DFT results

At the RPBE level, the (100) surface of HgMg4Te5 (I-4) (15.3 Å film) shows an ionization potential of 5.4 eV.

At the HSE06@PBE level, a pyrite-type HAlO₂(001) slab (11.9 Å slab) shows an ionization potential of 8.3 eV.

At the DFT (r2SCAN) level, a monoclinic SnGeSiN₄(010) slab (P2₁/m) (4.7 Å slab) shows an ionization potential of 6.0 eV.

According to PBEsol+D3(BJ)+SOC, an atomically thin sheet of rhombohedral ordered GaTe₀.₅Se₀.₅ (R3m) (2 ML) (remark: doubtful) has an ionization potential of 5.2 eV.

According to HSE06@PBE, a cubic zinc(II) sulfide(110) slab (3.8 Å slab) has an ionization potential of 6.9 eV. Experimentally, it has an ionisation energy of 7.5 eV ((110) face, photoemission).

According to DFT (LDA), a trigonal Ga₂AlAs₂Sb(112̄0) slab (P3m1) (4.1 Å slab) has an ionization potential of 5.4 eV.

At the revPBE level, the (100) surface of In5P3Bi2 (I-4m2) (8.8 Å film) shows an ionization potential of 4.1 eV.

According to optB86b-vdW, an atomically thin sheet of CdI2-type hafnium disulphide (3 ML) has an ionization potential of 6.4 eV.

At the DFT-PBEsol level, a wurtzite lithium chloride(112̄0) slab (13.7 Å slab) shows an ionization potential of 7.6 eV.

At the DFT-PBE level, a tetragonal germanium oxide(001) slab (4.3 Å slab) shows an ionization potential of 6.9 eV.

At the DFT-PBEsol level, a matlockite-type SrFBr(100) slab (10.4 Å slab) shows an ionization potential of 5.8 eV.

According to DFT-PBEsol, the (100) surface of cristobalite-type BAsO4 (I-4) (9.0 Å film) has an ionization potential of 8.5 eV.

According to PBE0@PBE, a (001)-cut slab of aluminium nitride (~10 Å thick) has an ionization potential of 6.0 eV.

At the HSE06@PBE level, the (11-20) surface of Mg2AsI (R3m) (11.2 Å film) shows an ionization potential of 5.4 eV.

At the AM05 level, an orthorhombic Ga₃As₂Sb(010) slab (Imm2) (18.8 Å slab) shows an ionization potential of 4.5 eV.

According to DFT (LDA), an atomically thin sheet of monoclinic ordered Sc₂Se₁.₅Te₁.₅ (P2/m) (1 ML) has an ionization potential of 5.6 eV.

According to HSE06@PBE, a trigonal Mg₃SSe₂(101̄0) slab (P3̄m1) (13.1 Å slab) has an ionization potential of 5.1 eV.

According to PBEsol+SOC, the (110) surface of zinc-blende GaP (F-43m) (7.8 Å film) has an ionization potential of 5.4 eV. Measurements on the (110) surface of GaP (F-43m) find an ionisation energy of 6.01 eV ((110) face).

At the HSE06@PBE level, the (110) surface of HfSiO4 (I41/amd) (9.3 Å film) shows an ionization potential of 9.2 eV.

According to hybrid DFT (HSE06), a zinc-blende titanium monocarbide(110) slab (11.7 Å slab) has an ionization potential of 3.9 eV.

At the hybrid DFT (HSE06) level, a sheet of SbVC2 (R3m) (3 layers) (remark: doubtful) shows an ionization potential of 5.9 eV.

At the HSE06@PBE level, a t-hafnium dioxide(100) slab (5.3 Å slab) shows an ionization potential of 5.8 eV.

According to DFT-PBEsol, a monoclinic LiAsSe₂(110) slab (C2/m) (16.2 Å slab) has an ionization potential of 5.0 eV.

According to DFT (r2SCAN), a CuPt-type In₀.₅Ga₀.₅P(112̄0) slab (6.0 Å slab) has an ionization potential of 5.5 eV.

According to DFT (LDA), a tetragonal ordered Sc₀.₆In₀.₂Al₀.₂N(110) slab (I4mm) (8.9 Å slab) has an ionization potential of 4.2 eV.

At the PBE0@PBE level, a tetragonal lithium carbodiimide(100) slab (I4/mmm) (5.6 Å slab) shows an ionization potential of 6.1 eV.

According to DFT-PBEsol, an α-quartz silicon dioxide(0001) slab (9.1 Å slab) has an ionization potential of 8.4 eV. When SiO2 (amorphous) is measured, the ionisation energy is 9.4 eV.

According to r2SCAN+D3(BJ), an atomically thin sheet of monoclinic antimony(III) sulfide (C2/m) (2 ML) has an ionization potential of 6.0 eV.

At the PBE0@PBE level, a trigonal ordered Mg₀.₅Zn₀.₅Se(112̄0) slab (P3m1) (8.3 Å slab) shows an ionization potential of 7.1 eV.

According to DFT (LDA), a monoclinic zirconium oxide(001) slab (P2₁/c) (7.8 Å slab) has an ionization potential of 7.5 eV.

According to DFT (LDA), an orthorhombic AIS(010) slab (Pna2₁) (8.2 Å slab) has an ionization potential of 6.1 eV.

At the MS2 level, a rhombohedral ordered In₀.₅Al₀.₅Sb(112̄0) slab (R3m) (6.7 Å slab) shows an ionization potential of 4.9 eV.